Simulation summary

[DFT (PBEsol)] YZrSb₂ (R3̄m) (remark: without LO-TO splitting): highest phonon wavenumber at q = 0 (without LO–TO splitting) = 204 1/cm
[DFT (PBEsol)] Sr3Sc2Cu2O5Se2 (I4/mmm): stiffness matrix element C13 = 59.19 GPa, stiffness matrix element C33 = 116.5 GPa, stiffness matrix element C44 = 21.22 GPa, Poisson's ratio (Hill) = 0.335, longitudinal acoustic velocity (polycrystalline average) = 5.138 km/s, polycrystalline transverse sound velocity = 2.559 km/s
[hybrid DFT (HSE06)] wolframite NiWO₄ (remark: not the ground state): minimum first-shell distance around Ni = 2.051 angstrom, maximum distance from Ni to its first-shell neighbors = 2.097 angstrom
[PBEsol+DMFT] TaVCN (P-3m1): largest long-lived d-shell local moment in the paramagnetic state = 0.495 μ_B, largest instantaneous d-shell magnetic moment = 1.814 μ_B, m*/m_band = 1.472
[DFT (PBEsol)] Rh₇Al (Fm3̄m): lowest Γ-point phonon frequency excluding acoustic modes (imaginary reported as negative) = 123.5 1/cm, λe-ph = 0.362, electronic MFP λe (T = 300 K) = 7.123 nm
[DFT (PBEsol)] SrMgAg2Zn2 (P-3m1): E_f = -0.22 eV/atom
[DFT (PBEsol)] RbLiZrF₆ (P312): E_f = -3.41 eV/atom
[DFT (r2SCAN)] Lu₂ScZrP₄ (P2/m): intrinsic resistivity at 300 K = 16.0 μΩ·cm
[DFT (PBEsol)] MgLa₂Zn₃Al₄ (P4̄m2): lowest Γ-point phonon frequency excluding acoustic modes (imaginary reported as negative) = 80.51 1/cm, ρph(300 K) in the ab plane = 18.24 μΩ·cm, ρph(300 K) along c = 38.09 μΩ·cm, λe-ph = 0.301, electronic MFP λe (T = 300 K) = 9.696 nm
[hybrid DFT (HSE06)] KNaMg2P2 (P4mm): calculated energy band gap = 2.27 eV
[CHGNet 0.3.0 (machine-learned potential)] orthorhombic BaSi₂ (Pnma): mean atomic volume = 29.5 Å³ per atom; vs lab value: volume 29.03 Å³/atom (diffraction)
[DFT (r2SCAN)] TiPTe (Immm): crystal density = 6.039 g/cm^3, mean NN distance = 2.638 angstrom, a-axis lattice constant = 3.507 angstrom, length of lattice vector b = 5.072 angstrom, lattice constant c = 12.77 angstrom, average Te-site bond length (4 nearest neighbors) = 2.842 angstrom
[r²SCAN+D3(BJ)-ATM] Zn7Se4S2Te (Cm): effective mass of electrons = 0.14 m_0
[DFT (PBEsol)] Ga₄AlAs₃N₂ (C2) (remark: without LO-TO splitting): highest phonon wavenumber at q = 0 (without LO–TO splitting) = 584 1/cm
[HSE12s] TaCo2In (Fm-3m), on the lattice of TaRu2In (remark: doubtful): lowest Γ-point phonon frequency excluding acoustic modes (imaginary reported as negative) = 147.2 1/cm
[hybrid DFT (HSE06)] Rb₂NbSeBr₃F₂ (Fmm2): calculated energy band gap = 2.69 eV